DFT results

Task: estimate the DFT-LDA result for Ca₃SbBr₃ (space group Pm3̄m).
Answer: computed band gap 1.49 eV

Q: What does HSE06+D3 give for alpha-oxygen (O) (under an applied pressure of 3 GPa)?
A: The lowest optical phonon at the zone centre (negative if imaginary) is 43.16 cm⁻¹.

Task: estimate the MVS result for MgTe (space group F-43m).
Answer: computed smallest direct gap 3.984 eV
As measured, it has a band gap of 3.5 eV (quoted in the Experimental column of Table 1).

Task: estimate the r²SCAN+D3(BJ) result for Ca₂IrNi (space group R3m).
Answer: magnetic moment 0.09 μB per atom

Q: What does DFT (PBEsol) give for SrLaPt₂As₂ (space group P3̄m1)?
A: The formation energy is -1.17 eV per atom.

Q: What does DFT (PBEsol) give for GeSi5 (space group I-4m2) (at 1 GPa)?
A: The volume is 20.2 Å³ per atom.

Q: What does PBEsol+DMFT give for Cu₃Co (space group Pm3̄m)?
A: The largest lasting moment of a d shell in the paramagnet is 1.498 μB, the largest instantaneous moment of a d shell is 1.774 μB and the mass enhancement of the quasiparticles is 5.269.

Q: What does r2SCAN meta-GGA give for BaMgPH (space group P3m1)?
A: The density is 3.776 g/cm³, the mean distance to the nearest neighbour is 2.252 Å, the lattice constant a is 4.409 Å, the lattice constant c is 5.058 Å and the mean distance from the P site to its 3 nearest neighbours is 2.573 Å.

Task: estimate the G0W0+BSE result for LiLaSe₂ (space group P3̄m1).
Answer: refractive index at 589 nm with excitons 2.780

Q: What does r2SCAN meta-GGA give for CsKCd₂As₂ (space group P3̄m1) (remark: doubtful: the gap is so narrow that the bands may be inverted)?
A: The electron effective mass is 0.02 electron masses.

Task: estimate the DFT-LDA result for RuNO₂F₆ (space group Cmmm).
Answer: volume 11.7 Å³ per atom

Q: What does DFT-LDA give for MgWO₄ (space group I4₁/a)?
A: The formation energy is -2.71 eV per atom.
Experiment gives MgWO4 (P2/c) a formation enthalpy of -2.495 eV/atom (298 K).